Simulation summary

| Formula | Space group | Case | Theory | Remark | Magnetic moment [μB per atom] | lab value |
|---|---|---|---|---|---|---|
| trigonal Zr3CrSe8 | P-3m1, trigonal | - | rev-vdW-DF2 | - | 0.20 | - |
| tetragonal MnFe8Co3Pd4 | P4mm, tetragonal | in the MnFe8Co3Ni4 lattice | GGA-PBEsol | doubtful | 1.22 | - |
| Sr2Rh4NiP3 | P-4m2 | -1% biaxial strain in the (100) plane | GGA-PBEsol | - | 0.03 | - |
| tetragonal CrFe2Ru | I4/mmm, tetragonal | - | vdW-DF | doubtful | 0.34 | - |
| L12 Fe3Pt | - | - | BEEF-vdW | - | 2.14 | saturation moment per atom = 2.15 μB |
| Ir3Co4Pt | P4mm | - | GGA-PBEsol | - | 0.74 | - |
| orthorhombic HMnOF | Cmc2_1, orthorhombic | - | r²SCAN | - | 0.00 | - |
| monoclinic CrRh2Se4 | C2/m, monoclinic | ++− spin pattern | TM | - | 0.16 | - |